Relaxed structures from a DFT study of Se on O's site in LiTaO3 (R3c)

They can include metastable forms and reference structures, such as a clean host or a free molecule. Learned potentials proposed many of the starting structures, and made any amorphous part.

A periodic cell (Li38O113SeTa38, charge +3, atomic moments summing to 0.8 μB), relaxed in r2SCAN with forces of up to 0.13 eV/Å left:
190
Lattice="7.706 10.3812 4.6005 12.8434 -1.483 -4.6005 -5.1374 11.8642 -4.6005" pbc="T T T"
O 8.527 8.802 -7.613
O 6.166 10.418 -7.606
O 8.643 11.574 -7.558
Li 7.986 13.35 -7.132
Li 10.459 8.828 -6.886
Li 5.092 8.859 -6.849
Ta 7.927 10.089 -6.41
Ta 10.264 5.946 -6.181
Ta 2.507 10.366 -6.217
Ta 10.273 14.842 -6.176
Se 6.25 11.97 -5.73
O 9.168 13.501 -5.273
O 12.178 2.994 -5.198
O 9.259 4.62 -5.221
O 6.799 5.707 -5.195
O 11.898 5.723 -5.2
O 4.537 7.453 -5.218
O 9.611 7.481 -5.235
O 1.518 9.047 -5.242
O 6.74 9.134 -5.238
O 11.833 9.051 -5.22
O 4.125 10.049 -5.232
O -0.937 10.189 -5.193
O 9.372 10.206 -5.224
O 1.961 11.907 -5.191
O 12.183 11.904 -5.187
O 4.05 13.587 -5.194
O 11.903 14.595 -5.209
O 9.608 16.342 -5.197
O 11.832 17.934 -5.227
O 6.732 14.673 -5.112
Li 10.251 3.055 -4.672
Li 2.583 7.432 -4.559
Li 12.853 7.417 -4.562
Li -0.002 11.845 -4.551
Li 10.231 11.891 -4.574
Li 12.774 16.268 -4.554
Li 7.689 16.416 -4.565
Li 7.713 7.4 -4.511
Li 4.462 11.664 -4.348
Ta 10.184 -0.161 -4.053
Ta 15.372 17.646 -3.979
Ta 7.724 4.445 -3.867
Ta 12.842 4.461 -3.893
Ta 0.021 8.924 -3.854
Ta 5.14 8.876 -3.883
Ta 10.279 8.894 -3.862
Ta -2.511 13.322 -3.905
Ta 12.841 13.334 -3.862
Ta 2.476 13.404 -3.864
Ta 10.269 17.781 -3.868
Ta 7.769 13.527 -3.786
O 13.889 3.152 -2.952
O 5.724 10.497 -3.002
O 8.687 12.044 -2.979
O 16.417 16.428 -2.952
O 8.666 -0.217 -2.889
O 5.784 1.53 -2.911
O 3.563 3.126 -2.925
O 8.774 3.086 -2.939
O 11.204 4.139 -2.907
O 6.073 4.233 -2.91
O 3.221 5.98 -2.908
O 8.368 5.961 -2.895
O 13.462 5.975 -2.915
O 1.014 7.591 -2.912
O 6.167 7.579 -2.935
O 11.272 7.572 -2.921
O -1.634 8.672 -2.911
O 3.515 8.685 -2.904
O 8.624 8.686 -2.923
O 13.77 8.684 -2.911
O 10.902 10.433 -2.917
O 16.078 10.418 -2.888
O 0.659 10.45 -2.906
O -1.555 12 -2.917
O 13.857 12.025 -2.889
O 3.496 12.092 -2.856
O 16.351 13.124 -2.895
O 0.86 13.18 -2.899
O 6.114 13.176 -2.884
O 11.189 13.151 -2.913
O -1.958 14.852 -2.9
O 3.223 14.899 -2.908
O 8.459 14.945 -2.856
O 13.498 14.872 -2.917
O 1.006 16.459 -2.935
O 6.164 16.49 -2.915
O 11.301 16.481 -2.915
O 3.498 17.593 -2.901
O 8.625 17.607 -2.898
O 13.796 17.592 -2.904
O 10.898 19.331 -2.944
O 11.139 1.21 -2.549
Li 7.735 1.475 -2.259
Li 0.007 5.95 -2.277
Li 5.151 5.945 -2.287
Li 15.384 5.94 -2.263
Li 10.292 5.961 -2.256
Li 7.687 10.4 -2.305
Li 12.831 10.373 -2.269
Li 5.162 14.849 -2.255
Li 7.702 19.299 -2.253
Li 2.574 10.391 -2.215
Li -0.041 14.848 -2.227
Li 15.428 14.798 -2.243
Li 10.349 14.855 -2.194
Ta 18.013 7.293 -1.65
Ta 0.005 2.977 -1.582
Ta 5.121 2.966 -1.615
Ta 2.573 7.417 -1.568
Ta 7.715 7.422 -1.561
Ta 12.837 7.421 -1.576
Ta 5.137 11.898 -1.571
Ta 10.255 11.878 -1.587
Ta 15.404 11.856 -1.569
Ta 2.585 16.26 -1.594
Ta 12.871 16.297 -1.572
Ta 5.135 20.757 -1.566
Ta 10.215 3.062 -1.508
Ta 0.002 11.872 -1.544
Ta 7.695 16.385 -1.518
O 4.115 19.394 -0.682
O 1.916 0.042 -0.637
O 4.133 1.625 -0.633
O 1.626 2.746 -0.596
O 6.741 2.79 -0.595
O 4.463 4.49 -0.618
O 9.581 4.541 -0.592
O 1.545 6.095 -0.629
O 6.689 6.096 -0.626
O 11.803 6.096 -0.635
O 4.212 7.206 -0.603
O 9.348 7.228 -0.59
O 14.476 7.174 -0.624
O 7.042 8.948 -0.625
O 17.281 8.882 -0.626
O 1.936 8.955 -0.616
O 12.195 8.955 -0.628
O 14.415 10.537 -0.607
O 19.519 10.549 -0.613
O 4.136 10.565 -0.62
O 9.249 10.557 -0.64
O 1.642 11.667 -0.59
O 6.771 11.653 -0.62
O 11.901 11.664 -0.622
O 4.501 13.422 -0.619
O 9.619 13.411 -0.626
O 14.786 13.381 -0.601
O 1.56 14.981 -0.612
O 6.709 15.016 -0.617
O 11.832 14.999 -0.622
O 4.205 16.117 -0.602
O 9.347 16.148 -0.576
O 1.857 17.81 -0.644
O 7.024 17.875 -0.591
O 1.646 20.547 -0.615
O 17.084 11.672 -0.539
Li 2.528 4.446 0.034
Li 15.311 8.832 0.008
Li 5.124 8.907 -0.018
Li 10.267 8.927 0.03
Li 2.588 13.348 0.046
Li 7.695 13.351 0.035
Li 12.841 13.357 0.011
Li 7.672 4.497 0.056
Li 5.144 17.805 0.057
Ta 5.116 5.877 0.69
Ta 2.577 10.378 0.733
Ta 7.705 10.377 0.719
Ta 12.813 10.401 0.71
Ta 5.147 14.844 0.737
Ta 10.266 14.849 0.728
Ta 10.286 5.974 0.764
O 3.497 5.718 1.712
O 5.806 7.43 1.675
O 10.959 7.479 1.689
O 3.583 9.043 1.672
O 8.721 9.056 1.659
O 13.828 9.06 1.662
O 6.062 10.16 1.697
O 11.187 10.173 1.677
O 8.336 11.904 1.69
O 6.148 13.505 1.669
O 8.626 14.625 1.697
O 5.793 16.362 1.698
Li 5.178 11.86 2.177
Li 7.757 7.409 2.255
Li 10.254 11.848 2.305
Li 7.712 10.396 4.423

A periodic cell (Li38O113SeTa38, charge +4), relaxed in r2SCAN with forces of up to 0.12 eV/Å left:
190
Lattice="7.706 10.3812 4.6005 12.8434 -1.483 -4.6005 -5.1374 11.8642 -4.6005" pbc="T T T"
O 8.559 8.839 -7.625
O 6.084 10.485 -7.528
O 8.592 11.74 -7.494
Li 7.727 13.476 -7.008
Li 10.462 8.819 -6.92
Li 5.014 8.867 -6.929
Ta 7.769 10.221 -6.758
Ta 10.266 5.954 -6.189
Ta 2.557 10.376 -6.2
Ta 10.258 14.845 -6.207
O 4.541 7.511 -5.269
O 11.765 9.109 -5.253
O 4.216 10.164 -5.257
O 9.186 13.503 -5.268
O 6.785 14.576 -5.252
O 12.169 3.035 -5.208
O 9.264 4.628 -5.223
O 6.801 5.746 -5.205
O 11.904 5.751 -5.206
O 9.62 7.516 -5.249
O 1.561 9.066 -5.211
O 6.842 9.267 -5.153
O -0.917 10.196 -5.201
O 1.919 11.917 -5.223
O 12.186 11.938 -5.21
O 4.114 13.49 -5.215
O 11.892 14.611 -5.221
O 9.606 16.357 -5.209
O 11.824 17.94 -5.22
O 9.146 10.33 -5.124
Li 7.673 16.393 -4.794
Li 10.265 3.017 -4.619
Li 2.525 7.396 -4.572
Li 12.877 7.428 -4.588
Li 0.009 11.851 -4.597
Li 10.311 11.972 -4.567
Li 12.748 16.28 -4.622
Li 7.737 7.412 -4.51
Li 4.86 11.84 -4.443
Se 7.619 10.724 -4.127
Ta 10.213 0.061 -3.958
Ta -2.506 13.367 -3.957
Ta 15.369 17.64 -4.029
Ta 7.702 4.45 -3.904
Ta 12.812 4.49 -3.872
Ta 5.012 8.84 -3.887
Ta 0.028 8.922 -3.858
Ta 2.514 13.351 -3.905
Ta 12.853 13.364 -3.895
Ta 10.247 17.784 -3.862
Ta 10.349 8.828 -3.847
Ta 7.757 13.629 -3.84
O 5.643 10.474 -3.005
O 8.76 12.162 -2.996
O 6.12 13.122 -2.976
O 16.423 16.457 -2.952
O 8.618 -0.207 -2.936
O 5.769 1.533 -2.915
O 10.941 1.472 -2.88
O 3.57 3.136 -2.932
O 8.709 3.101 -2.937
O 13.848 3.166 -2.933
O 6.051 4.246 -2.93
O 11.19 4.225 -2.899
O 8.344 5.945 -2.9
O 3.215 6.004 -2.922
O 13.49 5.987 -2.9
O 11.306 7.536 -2.924
O 1.001 7.582 -2.91
O 6.152 7.63 -2.943
O 8.706 8.591 -2.875
O -1.628 8.674 -2.917
O 3.438 8.705 -2.916
O 13.755 8.695 -2.933
O 10.874 10.433 -2.934
O 16.056 10.437 -2.926
O 0.632 10.461 -2.903
O -1.614 12.044 -2.903
O 13.84 12.028 -2.921
O 3.544 12.073 -2.912
O 16.34 13.134 -2.93
O 0.875 13.168 -2.928
O 11.222 13.16 -2.912
O -1.952 14.879 -2.92
O 3.217 14.88 -2.941
O 13.513 14.908 -2.939
O 8.472 14.991 -2.872
O 0.994 16.467 -2.927
O 6.169 16.453 -2.925
O 11.308 16.496 -2.924
O 3.491 17.584 -2.922
O 8.622 17.638 -2.882
O 13.827 17.657 -2.89
O 10.893 19.335 -2.933
Li 7.661 1.465 -2.289
Li 15.415 5.936 -2.269
Li -0.009 5.956 -2.277
Li 5.125 5.959 -2.258
Li 12.837 10.374 -2.271
Li 5.163 14.825 -2.256
Li 15.453 14.804 -2.284
Li -0.031 14.865 -2.272
Li 7.702 19.307 -2.262
Li 10.276 5.914 -2.21
Li 2.545 10.41 -2.223
Li 10.355 14.868 -2.19
Li 7.851 10.154 -1.884
Ta 10.203 2.945 -1.61
Ta -0.018 3.014 -1.573
Ta 5.137 3.013 -1.61
Ta 7.71 7.365 -1.56
Ta 12.879 7.434 -1.555
Ta 17.953 7.387 -1.574
Ta -0.002 11.915 -1.584
Ta 5.129 11.884 -1.572
Ta 10.321 11.892 -1.567
Ta 15.371 11.863 -1.608
Ta 2.599 16.243 -1.634
Ta 12.889 16.301 -1.61
Ta 5.16 20.751 -1.572
Ta 2.546 7.392 -1.547
Ta 7.685 16.399 -1.527
O 6.792 11.633 -0.653
O 4.512 13.426 -0.652
O 4.129 19.404 -0.67
O 1.914 0.049 -0.626
O 4.129 1.648 -0.622
O 1.623 2.775 -0.605
O 6.774 2.773 -0.634
O 4.464 4.495 -0.616
O 9.657 4.468 -0.607
O 1.54 6.086 -0.617
O 6.676 6.062 -0.63
O 11.833 6.121 -0.624
O 4.209 7.205 -0.625
O 9.347 7.171 -0.597
O 14.51 7.215 -0.615
O 7.084 8.927 -0.608
O 17.339 8.934 -0.612
O 1.929 8.956 -0.619
O 12.199 8.97 -0.641
O 14.412 10.547 -0.616
O 4.132 10.564 -0.628
O 9.274 10.57 -0.632
O 19.532 10.555 -0.632
O 1.622 11.665 -0.615
O 11.937 11.679 -0.623
O 17.054 11.679 -0.617
O 9.641 13.419 -0.631
O 14.765 13.403 -0.636
O 1.567 14.978 -0.63
O 6.709 15.014 -0.631
O 11.843 15.04 -0.628
O 4.211 16.117 -0.622
O 9.34 16.141 -0.587
O 1.861 17.794 -0.643
O 7.029 17.896 -0.601
O 1.65 20.539 -0.632
Li 2.534 4.463 0.032
Li 7.704 4.456 0.014
Li 5.131 8.875 0.02
Li 10.293 8.9 0.031
Li 15.419 8.889 0.038
Li 2.59 13.35 0.031
Li 7.698 13.375 0.018
Li 12.84 13.366 0.033
Li 5.147 17.813 0.052
Ta 5.127 5.923 0.726
Ta 10.288 5.923 0.741
Ta 2.567 10.384 0.723
Ta 7.702 10.398 0.738
Ta 12.844 10.381 0.732
Ta 5.145 14.853 0.727
Ta 10.267 14.855 0.727
O 3.477 5.726 1.697
O 5.769 7.464 1.666
O 10.924 7.466 1.681
O 3.581 9.068 1.676
O 8.694 9.089 1.715
O 13.837 9.058 1.683
O 6.092 10.193 1.736
O 11.191 10.166 1.67
O 8.345 11.897 1.726
O 6.147 13.514 1.66
O 8.625 14.632 1.686
O 5.782 16.371 1.695
Li 7.716 7.417 2.202
Li 5.13 11.877 2.275
Li 10.277 11.871 2.263
Li 7.686 10.387 3.689

A periodic cell (Li16O47SeTa16, charge +4), relaxed in r2SCAN with forces of up to 0.26 eV/Å left:
80
Lattice="5.1374 -8.8982 0 -5.1374 -8.8982 0 -5.1374 -2.9661 -9.201" pbc="T T T"
Li -2.622 -16.296 -9.117
Li -5.216 -11.937 -9.128
Ta -2.755 -10.398 -8.771
Ta -5.103 -14.835 -8.482
Ta -7.64 -10.353 -8.504
Ta -5.148 -6.032 -8.512
O -4.18 -19.527 -7.509
O -4.044 -16.126 -7.539
O -6.736 -15.193 -7.481
O -4.531 -13.304 -7.508
O -6.693 -11.712 -7.525
O -4.181 -10.587 -7.5
O -7.032 -8.856 -7.473
O -4.074 -7.302 -7.523
O -4.292 -4.517 -7.532
O -1.58 -15.023 -7.447
O -1.632 -11.669 -7.374
O -1.759 -9.128 -7.262
Li -4.912 -17.743 -7.082
Li -7.448 -13.451 -6.974
Li -2.64 -13.408 -6.835
Li -5.102 -8.912 -6.81
Ta 0.348 -12.088 -6.325
Ta -2.548 -16.324 -6.166
Ta -5.183 -11.841 -6.177
Se -1.666 -10.443 -6.054
Ta -2.622 -7.347 -6.095
O -3.65 -17.648 -5.237
O -3.166 -14.777 -5.204
O -6.178 -13.209 -5.233
O -0.935 -12.992 -5.2
O -3.577 -12.155 -5.178
O -5.762 -10.321 -5.182
O -3.623 -8.688 -5.163
O -3.242 -5.847 -5.174
O -0.964 -7.731 -5.14
O -6.081 -7.591 -5.148
O -3.386 -3.097 -5.133
Li -5.095 -14.753 -4.713
Li -2.558 -19.191 -4.573
Li -0.017 -14.799 -4.471
Li -3.106 -10.532 -4.236
Ta -2.552 -13.343 -3.879
Ta -5.184 -8.838 -3.839
Ta 0.102 -8.751 -3.75
Ta -2.524 -4.44 -3.838
O -1.989 -11.753 -2.958
O 1.014 -10.241 -2.96
O -1.689 -17.991 -2.878
O -1.498 -14.621 -2.937
O -4.19 -13.564 -2.878
O 0.975 -13.54 -2.874
O -1.581 -9.146 -2.931
O -4.501 -7.344 -2.86
O -1.538 -5.815 -2.913
O -1.837 -2.943 -2.851
O -4.188 -10.15 -2.828
O 0.775 -7.334 -2.806
Li -2.433 -16.249 -2.479
Li -5.041 -11.824 -2.287
Li -0.019 -11.839 -2.322
Li -2.589 -7.479 -2.321
Ta 0.033 -14.79 -1.55
Ta 2.607 -10.468 -1.611
Ta -2.551 -10.365 -1.555
Ta -0.06 -5.869 -1.606
O -1.048 -16.135 -0.605
O -0.662 -13.299 -0.596
O -3.61 -11.692 -0.639
O 1.555 -11.712 -0.629
O -0.945 -10.615 -0.567
O 1.85 -8.889 -0.608
O -3.161 -8.797 -0.646
O -0.942 -7.241 -0.593
O -3.49 -6.111 -0.551
O 1.645 -6.009 -0.556
O -0.702 -4.394 -0.595
O -0.963 -1.657 -0.512
Li -5.084 -8.854 -0.312
Li -2.545 -13.196 -0.039

A periodic cell (Li16O47SeTa16, charge +4), relaxed in r2SCAN with forces of up to 0.23 eV/Å left:
80
Lattice="5.1374 -8.8982 0 -5.1374 -8.8982 0 -5.1374 -2.9661 -9.201" pbc="T T T"
Li -5.123 -11.874 -9.191
Li -2.524 -7.441 -9.126
Ta -2.585 -10.375 -8.567
Ta -5.106 -14.825 -8.499
Ta -7.697 -10.34 -8.49
Ta -5.173 -6.048 -8.544
O -4.5 -13.289 -7.551
O -4.071 -16.148 -7.549
O -6.723 -15.091 -7.477
O -6.742 -11.718 -7.535
O -4.198 -10.603 -7.494
O -1.966 -8.899 -7.456
O -7.001 -8.834 -7.532
O -4.113 -7.241 -7.509
O -4.359 -4.484 -7.536
O -4.195 -19.441 -7.438
O -1.607 -14.96 -7.442
O -1.527 -11.575 -7.401
Li -5.148 -17.726 -7.182
Li -2.602 -13.226 -6.968
Li -7.592 -13.444 -6.872
Li -5.117 -8.893 -6.894
Ta 0.154 -12.072 -6.406
Ta -2.478 -16.309 -6.267
Ta -5.241 -11.918 -6.224
Ta -2.55 -7.404 -6.178
Li -3.173 -10.327 -5.939
O -3.562 -12.158 -5.263
O -3.645 -8.677 -5.254
O -3.474 -17.707 -5.244
O -3.274 -14.857 -5.191
O -6.193 -13.23 -5.245
O -1.024 -13.048 -5.226
O -5.722 -10.364 -5.194
O -0.894 -7.823 -5.171
O -6.083 -7.614 -5.183
O -3.185 -5.888 -5.2
O -3.513 -3.146 -5.183
Li -7.615 -10.444 -4.582
Li -0.118 -5.929 -4.641
Li -5.111 -5.95 -4.534
Se -1.612 -10.448 -4.268
Ta -2.657 -13.482 -4.015
Ta -5.113 -8.899 -3.864
Ta 0.369 -8.74 -3.87
Ta -2.579 -4.438 -3.873
O -1.541 -14.613 -2.955
O -1.779 -11.716 -3.034
O -1.564 -9.171 -2.992
O -1.616 -18.003 -2.889
O -4.173 -13.498 -2.862
O 0.941 -13.544 -2.893
O 1.053 -10.202 -2.888
O -4.486 -7.357 -2.911
O 0.808 -7.278 -2.855
O -1.505 -5.768 -2.941
O -1.894 -2.916 -2.918
O -4.091 -10.184 -2.841
Li -5.111 -11.82 -2.576
Li -2.414 -16.275 -2.253
Li -2.581 -7.349 -2.332
Li 0.114 -11.853 -2.195
Ta 0 -14.792 -1.606
Ta 2.627 -10.403 -1.569
Ta -0.013 -5.9 -1.565
Ta -2.649 -10.391 -1.436
O -1.036 -16.125 -0.658
O -0.643 -13.289 -0.617
O -3.544 -11.778 -0.588
O 1.578 -11.709 -0.634
O -0.94 -10.59 -0.613
O 1.954 -8.876 -0.583
O -3.237 -8.846 -0.581
O -1.014 -7.264 -0.65
O -3.512 -6.159 -0.592
O 1.618 -6.096 -0.563
O -0.729 -4.424 -0.566
O -0.883 -1.678 -0.56
Li -5.168 -8.84 -0.294
Li 2.471 -13.362 -0.053

A periodic cell (Li16O47SeTa16, charge +4), relaxed in HSE06 with forces of up to 0.21 eV/Å left:
80
Lattice="5.1374 -8.8982 0 -5.1374 -8.8982 0 -5.1374 -2.9661 -9.201" pbc="T T T"
Li -7.663 -16.359 -9.196
Li -5.107 -11.879 -9.111
Ta -5.124 -6.036 -8.559
Ta -5.154 -14.746 -8.468
Ta -7.562 -10.371 -8.54
Ta -2.613 -10.424 -8.451
Li -5.288 -17.462 -8.347
O -4.06 -16.067 -7.561
O -4.497 -13.266 -7.484
O -6.678 -11.707 -7.495
O -4.215 -10.608 -7.454
O -7.111 -8.855 -7.477
O -2.011 -8.831 -7.536
O -4.167 -7.259 -7.451
O -4.36 -4.533 -7.49
O -6.714 -15.099 -7.423
O -1.595 -14.941 -7.424
O -1.49 -11.619 -7.364
O -4.092 -19.608 -7.326
Li -7.552 -13.414 -6.853
Li -2.639 -13.233 -6.838
Li -5.159 -8.939 -6.822
Ta -2.498 -16.164 -6.277
Ta 0.082 -12.248 -6.263
Se 0.157 -9.474 -6.289
Ta -2.633 -7.466 -6.165
Ta -5.169 -11.858 -6.146
O -3.66 -17.767 -5.249
O -3.256 -14.833 -5.151
O -1.029 -13.254 -5.153
O -6.176 -13.182 -5.193
O -3.52 -12.119 -5.173
O -5.792 -10.348 -5.159
O -3.609 -8.756 -5.176
O -6.127 -7.659 -5.18
O -3.159 -5.934 -5.162
O -0.925 -7.845 -5.136
O -3.564 -3.216 -5.11
Li -5.19 -14.846 -4.828
Li -5.12 -6.016 -4.55
Li -2.574 -1.579 -4.506
Li -2.844 -10.429 -4.41
Ta -5.207 -8.909 -3.86
Ta -2.613 -13.346 -3.84
Ta -2.544 -4.484 -3.837
Ta 0.014 -8.774 -3.588
O -1.672 -18.013 -2.865
O -1.608 -14.659 -2.861
O 0.943 -13.58 -2.869
O -1.965 -11.792 -2.926
O -4.143 -10.182 -2.866
O 0.972 -10.226 -2.896
O -4.531 -7.37 -2.907
O -1.547 -5.803 -2.87
O -1.938 -2.93 -2.879
O -4.231 -13.524 -2.819
O -1.649 -9.109 -2.836
O 0.747 -7.337 -2.772
Li -5.153 -11.802 -2.423
Li -0.007 -11.881 -2.27
Li -2.624 -7.417 -2.331
Li 2.639 -7.419 -2.158
Ta -0.024 -14.831 -1.666
Ta -2.607 -10.398 -1.524
Ta 2.588 -10.419 -1.54
Ta 0.02 -5.851 -1.548
O -0.601 -13.324 -0.558
O -3.583 -11.763 -0.589
O 1.541 -11.676 -0.608
O -0.959 -10.588 -0.577
O 1.97 -8.867 -0.556
O -0.99 -7.257 -0.598
O -0.916 -1.706 -0.561
O -1.019 -16.08 -0.533
O -3.221 -8.88 -0.549
O -3.61 -6.202 -0.484
O 1.585 -6.143 -0.527
O -0.748 -4.432 -0.523
Li -5.157 -8.853 -0.251
Li 2.411 -13.371 -0.059

A periodic cell (Li16O47SeTa16, charge +3, net moment 1 μB), relaxed in HSE06 with forces of up to 0.23 eV/Å left:
80
Lattice="5.1374 -8.8982 0 -5.1374 -8.8982 0 -5.1374 -2.9661 -9.201" pbc="T T T"
Li -2.627 -16.299 -9.167
Li -5.223 -11.927 -9.189
Ta -2.651 -10.528 -8.618
Ta -5.13 -14.826 -8.51
Ta -7.667 -10.359 -8.519
Ta -5.143 -6.042 -8.541
O -4.055 -16.108 -7.575
O -1.515 -11.782 -7.599
O -6.691 -11.701 -7.553
O -4.301 -4.522 -7.58
O -4.171 -19.552 -7.527
O -6.747 -15.194 -7.508
O -1.574 -15.037 -7.476
O -4.558 -13.307 -7.539
O -4.161 -10.605 -7.471
O -7.066 -8.87 -7.486
O -4.065 -7.292 -7.549
Li -4.877 -17.765 -7.127
O -1.715 -9.165 -7.122
Li -7.492 -13.433 -6.984
Li -2.613 -13.362 -6.875
Li -5.102 -8.915 -6.839
Ta 0.231 -12.125 -6.386
Ta -2.573 -16.303 -6.194
Ta -5.206 -11.857 -6.2
Ta -2.623 -7.332 -6.097
Se -1.494 -10.266 -5.728
O -3.68 -17.614 -5.273
O -6.217 -13.193 -5.26
O -3.183 -14.788 -5.211
O -0.966 -13.077 -5.244
O -3.605 -12.207 -5.222
O -5.737 -10.339 -5.18
O -3.665 -8.64 -5.189
O -6.118 -7.603 -5.17
O -3.26 -5.842 -5.189
O -3.492 -3.132 -5.18
O -0.992 -7.585 -5.086
Li -5.131 -14.729 -4.659
Li -2.617 -19.233 -4.639
Li -0.04 -14.793 -4.501
Li -3.294 -10.576 -4.375
Ta -2.563 -13.346 -3.898
Ta -5.217 -8.81 -3.846
Ta 0.077 -8.729 -3.778
Ta -2.543 -4.444 -3.845
O -1.998 -11.733 -3.023
O 0.998 -10.199 -2.982
O -1.697 -17.961 -2.876
O -1.516 -14.612 -2.939
O -4.163 -13.563 -2.864
O 0.964 -13.535 -2.887
O -4.2 -10.127 -2.858
O -1.554 -9.081 -2.872
O -4.516 -7.332 -2.885
O -1.515 -5.742 -2.9
O -1.887 -2.908 -2.909
O 0.774 -7.32 -2.829
Li -0.031 -11.828 -2.35
Li -2.453 -16.235 -2.319
Li -5.08 -11.824 -2.295
Li -2.569 -7.415 -2.307
Ta 0.014 -14.789 -1.565
Ta 2.59 -10.452 -1.629
Ta -2.575 -10.353 -1.6
Ta 0.029 -5.9 -1.555
O -3.61 -11.691 -0.68
O 1.537 -11.688 -0.654
O -1.046 -16.096 -0.613
O -0.661 -13.295 -0.617
O -0.975 -10.629 -0.603
O 1.876 -8.889 -0.601
O -3.179 -8.817 -0.649
O -0.969 -7.231 -0.617
O -3.507 -6.123 -0.574
O -0.679 -4.412 -0.599
O -0.965 -1.707 -0.584
O 1.654 -6.102 -0.501
Li -5.129 -8.864 -0.188
Li -2.562 -13.236 -0.068

A periodic cell (Li16O47SeTa16, charge +2), relaxed in HSE06 with forces of up to 0.24 eV/Å left:
80
Lattice="5.1374 -8.8982 0 -5.1374 -8.8982 0 -5.1374 -2.9661 -9.201" pbc="T T T"
Li -2.606 -16.298 -9.177
Li -5.205 -11.906 -9.191
Ta -2.578 -10.577 -8.555
Ta -5.129 -14.829 -8.509
Ta -7.687 -10.367 -8.504
Ta -5.126 -6.05 -8.544
O -1.488 -11.882 -7.733
O -4.055 -16.113 -7.579
O -6.682 -11.702 -7.56
O -4.052 -7.297 -7.558
O -4.316 -4.513 -7.621
O -4.172 -19.558 -7.526
O -6.751 -15.196 -7.522
O -1.572 -15.045 -7.498
O -4.551 -13.315 -7.535
O -4.139 -10.622 -7.464
O -7.067 -8.874 -7.484
Li -4.859 -17.781 -7.073
Li -7.529 -13.422 -6.969
O -1.668 -9.211 -7.036
Li -2.601 -13.377 -6.888
Li -5.084 -8.918 -6.858
Ta 0.158 -12.147 -6.383
Ta -2.568 -16.296 -6.189
Ta -5.199 -11.854 -6.202
Ta -2.588 -7.347 -6.087
Se -1.32 -10.226 -5.542
O -3.658 -17.58 -5.262
O -6.228 -13.182 -5.267
O -0.981 -13.17 -5.263
O -3.184 -14.778 -5.215
O -3.61 -12.206 -5.212
O -5.747 -10.335 -5.192
O -3.659 -8.644 -5.193
O -6.104 -7.598 -5.177
O -3.266 -5.853 -5.2
O -3.536 -3.154 -5.201
O -0.98 -7.456 -5.06
Li -5.12 -14.697 -4.606
Li 2.479 -10.35 -4.648
Li -0.034 -14.807 -4.504
Li -3.249 -10.56 -4.415
Ta -2.565 -13.343 -3.889
Ta -5.208 -8.814 -3.856
Ta -2.551 -4.454 -3.856
Ta 0.029 -8.723 -3.793
O -1.965 -11.727 -3.029
O 0.981 -10.174 -2.993
O -1.686 -17.956 -2.881
O -1.529 -14.62 -2.926
O -4.16 -13.541 -2.862
O 0.948 -13.539 -2.896
O -4.176 -10.136 -2.887
O -4.515 -7.335 -2.888
O 0.77 -7.279 -2.856
O -1.525 -5.71 -2.885
O -1.921 -2.892 -2.945
O -1.549 -9.017 -2.791
Li -2.478 -16.242 -2.279
Li -5.104 -11.825 -2.294
Li -0.017 -11.821 -2.346
Li -2.565 -7.376 -2.266
Ta 0.012 -14.789 -1.57
Ta 2.581 -10.434 -1.637
Ta -2.572 -10.345 -1.597
Ta 0.07 -5.927 -1.533
O -3.593 -11.698 -0.689
O 1.531 -11.685 -0.666
O -1.035 -16.088 -0.604
O -0.658 -13.294 -0.621
O -0.972 -10.624 -0.599
O 1.884 -8.88 -0.619
O -3.199 -8.831 -0.635
O -0.974 -7.225 -0.609
O -3.501 -6.126 -0.585
O -0.661 -4.415 -0.608
O -0.96 -1.744 -0.641
O 1.664 -6.117 -0.49
Li -2.564 -13.248 -0.051
Li -5.152 -8.901 -0.141

A periodic cell (Li16O47SeTa16, charge +1, net moment 1 μB), relaxed in HSE06 with forces of up to 0.21 eV/Å left:
80
Lattice="5.1374 -8.8982 0 -5.1374 -8.8982 0 -5.1374 -2.9661 -9.201" pbc="T T T"
Li -2.607 -16.307 -9.171
Li -2.551 -7.391 -9.151
Ta -5.141 -14.825 -8.501
Ta -7.705 -10.383 -8.49
Ta -2.531 -10.435 -8.456
Ta -5.142 -6.043 -8.542
O -1.485 -11.812 -7.665
O -4.332 -4.504 -7.64
O -4.185 -19.543 -7.502
O -4.095 -16.137 -7.548
O -6.752 -15.104 -7.514
O -1.599 -15.054 -7.51
O -4.518 -13.311 -7.541
O -6.694 -11.711 -7.537
O -4.157 -10.626 -7.479
O -7.073 -8.878 -7.484
O -4.093 -7.268 -7.549
O -1.873 -8.92 -7.441
Li -5.036 -17.789 -7.091
Li -7.567 -13.436 -6.895
Li -2.59 -13.36 -6.892
Li -5.097 -8.912 -6.852
Ta 0.154 -12.164 -6.362
Ta -2.594 -16.322 -6.187
Ta -5.185 -11.883 -6.215
Ta -2.548 -7.417 -6.136
O -0.965 -13.248 -5.275
O -3.618 -17.604 -5.206
O -3.195 -14.801 -5.207
O -6.188 -13.191 -5.245
O -3.57 -12.217 -5.24
O -5.701 -10.355 -5.186
Se -1.18 -10.372 -5.226
O -3.655 -8.652 -5.217
O -6.1 -7.615 -5.192
O -3.209 -5.873 -5.227
O -3.499 -3.186 -5.222
O -0.947 -7.54 -5.104
Li -5.129 -14.743 -4.594
Li -3.33 -10.505 -4.557
Li 2.517 -10.39 -4.586
Li -5.119 -5.942 -4.542
Ta -2.571 -13.365 -3.884
Ta -5.207 -8.808 -3.859
Ta -2.546 -4.463 -3.857
Ta 0.067 -8.738 -3.737
O -1.942 -11.784 -2.974
O -1.666 -17.975 -2.893
O -1.539 -14.643 -2.917
O 0.945 -13.55 -2.908
O -4.175 -13.524 -2.881
O 1.008 -10.172 -2.92
O -4.132 -10.132 -2.915
O -4.493 -7.333 -2.907
O 0.784 -7.24 -2.863
O -1.527 -5.742 -2.897
O -1.941 -2.901 -2.939
O -1.514 -8.989 -2.724
Li -5.124 -11.809 -2.304
Li 0.007 -11.835 -2.325
Li -2.563 -7.376 -2.256
Li -2.49 -16.272 -2.183
Ta 0.006 -14.801 -1.574
Ta -2.567 -10.365 -1.594
Ta 2.574 -10.391 -1.569
Ta 0.052 -5.921 -1.536
O -3.58 -11.706 -0.681
O -1.013 -16.119 -0.638
O -0.64 -13.3 -0.615
O 1.558 -11.696 -0.632
O -0.947 -10.622 -0.604
O -3.2 -8.848 -0.614
O 1.935 -8.849 -0.621
O -0.978 -7.212 -0.59
O -3.504 -6.142 -0.586
O -0.674 -4.396 -0.631
O -0.928 -1.719 -0.635
O 1.648 -6.126 -0.537
Li -5.159 -8.901 -0.112
Li 0 -8.912 -0.005
